Simulation summary

Hg4SSe2Te (space group R3m), -1.5% biaxial strain in the (10-10) plane; DFT (PBEsol); energy difference ΔE with respect to the unstrained lattice 2.515 meV per atom; average in-plane stress (σxx + σyy)/2 (tensile > 0) -0.949 GPa
HfZr₇Si₈ (space group #8); r2SCAN meta-GGA; cell volume per atom 17.6 Å3/atom
Y₂Mg₃Si₂ (space group #12); r2SCAN meta-GGA; avg. 1NN shell distance (Mg site) 3.093 Å
SrRh₂O₆ (space group #162); DFT-LDA; D(E) averaged from about 0.2 eV below to about 0.2 eV above EF 0.949 states/eV per atom; maximum site-projected spin moment 0.000 μB
AlB3N4 (space group Cm); rev-vdW-DF2; B0 196 GPa
antiperovskite Sc₃PbB; PET-OMat-S (machine-learned potential); heat of formation -0.52 eV atom⁻¹
C₂H₆N₄Se₂ (space group #14), 1.5 GPa; r2SCAN+D3(BJ); theoretical energy band gap 1.37 eV
Ca₂LiGe₃Al₄ (space group #115); r2SCAN meta-GGA; cell volume per atom 19.9 Å3/atom
RbFeI₃ (space group #194), parallel spins; HSE06 hybrid DFT; total magnetic moment per atom 0.80 Bohr magnetons per atom
α-BiFeO₃, under +3.6% shear between [0001] and [112̄0]; vdW-DF-cx; maximum site-projected spin moment 3.699 μB; vs experiment: unstrained BiFeO3 (rhombohedrally distorted perovskite, R3c): ordered moment = 4.11 μB (single crystal, for Fe)
Tl₃ErV₂O₈ (space group #164); r2SCAN+SOC; total magnetic moment per atom 0.21 Bohr magnetons per atom
Hf₃Fe (space group #123); MS0; theoretical energy band gap 0.00 eV
Ni₂AgSn (space group #38); vdW-DF-cx; theoretical energy band gap 0.00 eV
AgCuIn₂S₄ (space group #121); DFT (PBEsol); heat of formation -0.47 eV atom⁻¹
ScAgLi₂ (space group #225); DFT (PBEsol) (remark: doubtful); average nearest-neighbor distance 2.792 Å
In₅AlP₄As₂ (space group #156); DFT (PBEsol) (remark: doubtful: the gap is so narrow that the bands may be inverted); electron effective mass 0.04 m_0
VWAl (space group #156); rev-vdW-DF2; heat of formation -0.13 eV atom⁻¹
Cu3AsSe4 (space group Pm); DFT (PBEsol); heat of formation -0.07 eV atom⁻¹; vs experiment: Cu3AsSe4 (I-42m): formation enthalpy = -157.2 kJ/mol (298 K, EMF)
γ-TiAl (space group P4/mmm), -1% uniaxial strain along [001]; SCAN+rVV10; cell volume per atom 15.9 Å3/atom
Pb₂CdSeTe₂ (space group #139); OFR2; D(E) averaged from about 0.2 eV below to about 0.2 eV above EF 0.072 states/eV per atom
SrSn₂NiF₈ (space group #10), in the unit cell of SrCo₂NiF₈; HISS; electron effective mass 0.61 m_0
PdAuAl₂ (space group #12); PET-MAD-S 1.6 (machine-learned potential); cell volume per atom 16.1 Å3/atom
Hf₃NbO₈ (space group #65), +2% strain applied along the [001] axis; MACE-MPA-0 (machine-learned potential); cell volume per atom 10.9 Å3/atom
ScAuGa (space group #12); r2SCAN meta-GGA; cell volume per atom 18.4 Å3/atom
TiRuBi₂O₈ (space group #38); r2SCAN meta-GGA; heat of formation -1.67 eV atom⁻¹
Sn₂Hg₆Se₆TeS (space group #44); DFT (PBEsol); cell volume per atom 23.8 Å3/atom
Pt₃Se (space group #63), 12 GPa; DFT (PBEsol); cell volume per atom 15.3 Å3/atom
Zr₂PdSi₂ (space group #71); TPSS (remark: doubtful: it includes the strain energy of another functional's geometry); heat of formation -0.98 eV atom⁻¹
Rb₂CuAuC₄ (space group #123); r2SCAN meta-GGA; B0 34 GPa
EuZnSbF (space group #129); HSE06 hybrid DFT; maximum site-projected spin moment 6.718 μB
Cd₂Hg₄S₃Se₃ (space group #8), under biaxial strain of -2.4% in the (100) plane, other dimensions fixed; WC; energy difference ΔE with respect to the unstrained lattice 12.53 meV per atom; average in-plane stress (σxx + σyy)/2 (tensile > 0) -3.237 GPa
RuBi₂O₆ (space group #12), ε_biax = +1.6% in the (100) plane; DFT (PBEsol); cell volume per atom 13.3 Å3/atom